formula & symmetry & system & method & remark & magnetic moment [μB/atom] & experiment \\
\hline
tetragonal SmSeF & P4/nmm & - & GGA-PBEsol & - & 1.7 & - \\
Cu2ZnTiTe4 & Aem2 & - & GGA-PBEsol & - & 0.0 & - \\
monoclinic MoWFe2As4 & Pm & - & DFT-LDA & - & 0.5 & - \\
manganese aluminum boride MAB phase & Cmmm & - & GGA-PBEsol & - & 0.1 & - \\
Mg2ScMoO6 & C2/m & - & TM & - & 0.1 & - \\
tetragonal Ti2CrIr2NiIn2 & P-4m2 & - & LDA (VWN) & - & 0.1 & - \\
NaFeF3 & Cmcm & +2% uniaxial strain along [010] & GGA-PBEsol & - & 0.8 & - \\
cubic PtFe15 & Pm-3m & uniaxial strain ∥ [001]: -0.5% & r²SCAN & - & 2.5 & - \\
monoclinic Co10CuPd & Cm & - & DFT-LDA & - & 1.3 & - \\
orthorhombic Cd3FeGe2O8 & Pmc21 & - & r²SCAN & - & 0.3 & - \\
hexagonal UNi6Ge6 & P6/mmm & - & r²SCAN & - & 0.2 & - \\
orthorhombic CoFe & Pnma & - & r²SCAN+rVV10 & - & 2.3 & CoFe (Pm-3m): saturation moment per atom 2.4 μB (nearly complete atomic order) \\
orthorhombic In2CuVS4 & Amm2 & - & HSE & - & 0.3 & - \\
L10 PtFe & - & +1.6% biaxial (001) strain at constant perpendicular cell length & GGA-PBEsol & not the ground state & 0.0 & unstrained PtFe (P4/mmm): net moment 1.7 μB/atom \\
SrIrRhO6 & P-31c & - & DFT-LDA & - & 0.2 & - \\
trigonal Mn2Rh3Ge & P-3m1 & at 3 GPa & GGA-PBEsol & - & 1.5 & - \\
tetragonal FeAg12In3 & P4/mmm & - & mBEEF & - & 0.2 & - \\
orthorhombic Cr3GaN & Cmcm & - & r²SCAN & doubtful & 0.4 & - \\
cubic NbFe2 & Fd-3m & lattice fixed to that of LuFe2 & GGA-PBEsol & - & 1.0 & - \\
tetragonal Ti2FeIrCo2Al2 & P-4m2 & - & DFT-LDA & - & 0.0 & - \\
orthorhombic WMoCo3Al3 & Pmm2 & - & DFT-LDA & - & 0.2 & - \\
FeSnNi6 & P4/mmm & - & SOGGA & - & 0.6 & - \\
Co4Au5In & P4/mmm & - & GGA-PBEsol & - & 0.7 & - \\
EuSi2 & I41/amd & - & PBEsol+U & - & 2.3 & - \\